DFT results

compound & space group & case & functional & result & lab value \\
\hline
Zn$_3$MgS$_4$ & P-43m & temperature: 300 & r²SCAN & c-axis phonon thermal conductivity κ$_{ph}$ at room temperature (Boltzmann transport equation, r²SCAN meta-GGA) 18.67 W m-1 K-1; r2SCAN isotope effect P = (κ$_{pure}$ − κ$_{nat}$)/κ$_{nat}$ on the lattice thermal conductivity at room temperature 3.7 % & - \\
AuCdCuSiTe$_4$ & I-4 & temperature: 300 & r2SCAN+rVV10 & c-axis phonon thermal conductivity κ$_{ph}$ at room temperature (Boltzmann transport equation, r²SCAN meta-GGA) 0.63 W m-1 K-1 & - \\
Al$_2$CS & R-3m & temperature: 300 & r2SCAN+rVV10 & c-axis phonon thermal conductivity κ$_{ph}$ at room temperature (Boltzmann transport equation, r²SCAN meta-GGA) 3.71 W m-1 K-1 & - \\
Ga$_3$InS$_4$ & P2$_1$/m & temperature: 300 & r2SCAN+rVV10 & c-axis phonon thermal conductivity κ$_{ph}$ at room temperature (Boltzmann transport equation, r²SCAN meta-GGA) 3.38 W m-1 K-1 & - \\
2H-MoS$_2$ & - & temperature: 300 & r2SCAN+D4 & c-axis phonon thermal conductivity κ$_{ph}$ at room temperature (Boltzmann transport equation, r²SCAN meta-GGA) 3.77 W m-1 K-1; gain in phonon thermal conductivity at room temperature on removing isotope scattering (r2SCAN with a dispersion correction) 19.4 % & thermal conductivity 4.75 W/(m K) (along c, 295 K, time-domain thermoreflectance) \\
Al$_2$Si$_2$O$_7$ & C2/c & temperature: 300 & r²SCAN & c-axis phonon thermal conductivity κ$_{ph}$ at room temperature (Boltzmann transport equation, r²SCAN meta-GGA) 23.39 W m-1 K-1 & - \\
Cd$_3$Cs$_2$Te$_4$ & Ibam & temperature: 300 & r2SCAN+rVV10 & c-axis phonon thermal conductivity κ$_{ph}$ at room temperature (Boltzmann transport equation, r²SCAN meta-GGA) 0.45 W m-1 K-1 & - \\
BeZnTe$_2$ & P-4m2 & temperature: 300 & r2SCAN+rVV10 & c-axis phonon thermal conductivity κ$_{ph}$ at room temperature (Boltzmann transport equation, r²SCAN meta-GGA) 18.86 W m-1 K-1 & - \\
Ga$_4$Cu$_2$Te$_7$ & C2 & temperature: 300 & r2SCAN+rVV10 & c-axis phonon thermal conductivity κ$_{ph}$ at room temperature (Boltzmann transport equation, r²SCAN meta-GGA) 5.74 W m-1 K-1 & - \\
Cd3Be11Te14 & P-4m2 & temperature: 300 & r2SCAN+rVV10 & c-axis phonon thermal conductivity κ$_{ph}$ at room temperature (Boltzmann transport equation, r²SCAN meta-GGA) 3.78 W m-1 K-1 & - \\
SnGeO$_4$ & Cmmm & temperature: 300 & r²SCAN & c-axis phonon thermal conductivity κ$_{ph}$ at room temperature (Boltzmann transport equation, r²SCAN meta-GGA) 37.96 W m-1 K-1 & - \\
Cs3InSb2 & Immm & temperature: 300 & r2SCAN+rVV10 & c-axis phonon thermal conductivity κ$_{ph}$ at room temperature (Boltzmann transport equation, r²SCAN meta-GGA) 0.35 W m-1 K-1 & - \\
Sr$_3$Ge$_2$O$_7$ & I4/mmm & temperature: 300 & r²SCAN & c-axis phonon thermal conductivity κ$_{ph}$ at room temperature (Boltzmann transport equation, r²SCAN meta-GGA) 5.15 W m-1 K-1 & - \\
Tl2SrSb4Si4O20 & P-31m & temperature: 300 & r2SCAN+rVV10 & c-axis phonon thermal conductivity κ$_{ph}$ at room temperature (Boltzmann transport equation, r²SCAN meta-GGA) 0.50 W m-1 K-1 & - \\
PdAg$_2$O$_3$ & Cm & temperature: 300 & r²SCAN & c-axis phonon thermal conductivity κ$_{ph}$ at room temperature (Boltzmann transport equation, r²SCAN meta-GGA) 3.87 W m-1 K-1 & - \\
Al$_9$Sb$_5$Te$_6$ & Pmm2 & temperature: 300 & r2SCAN+rVV10 & c-axis phonon thermal conductivity κ$_{ph}$ at room temperature (Boltzmann transport equation, r²SCAN meta-GGA) 2.17 W m-1 K-1 & - \\